GaIn4As3N2 (space group Imm2) by r2SCAN meta-GGA => volume per atom 21.3 Å³ per atom
B2 nickel monoaluminide by EAM (force field) => volume per atom 11.4 Å³ per atom; vs expt.: volume 11.96 Å³/atom (diffraction)
Hf2GeN (space group No. 194) by optB88-vdW => volume per atom 15.4 Å³ per atom
SrIn2SnO6 (space group No. 146) by DFT (PBEsol) => volume per atom 13.6 Å³ per atom
CoAu2CuSn2 (space group Immm) by PET-OMat-S (machine-learned potential) (remark: not the ground state) => volume per atom 18.2 Å³ per atom
stannite-type AZTS by r2SCAN+D3(BJ)-ATM => volume per atom 22.6 Å³ per atom
VTiCN (space group R3m), at 2.5 GPa by r2SCAN+rVV10 => volume per atom 9.2 Å³ per atom
NiCo2Si2 (space group P3m1) by HSE03 => volume per atom 11.4 Å³ per atom
Hg2GeSiAs4 (space group No. 82), uniaxial strain ∥ [001]: +2% by SOGGA => volume per atom 24.4 Å³ per atom
GaBP2 (space group No. 160) by DFT-LDA => volume per atom 15.5 Å³ per atom
GaPOS3 (space group P1) by DFT (PBEsol) => volume per atom 20.5 Å³ per atom
TiPdCuIn (space group No. 216) by DFT-LDA => volume per atom 14.9 Å³ per atom
NiAs-type CoS (space group P63/mmc) by mBEEF => volume per atom 12.3 Å³ per atom; vs expt.: volume 12.66 Å³/atom (diffraction)
TaMo (space group Cmme) by r2SCAN+SOC => volume per atom 16.7 Å³ per atom
Hg2Mg2STe2Se (space group No. 38) by r2SCAN meta-GGA => volume per atom 30.1 Å³ per atom
Li2SiTeO6 (space group No. 146) by DFT (PBEsol) => volume per atom 9.9 Å³ per atom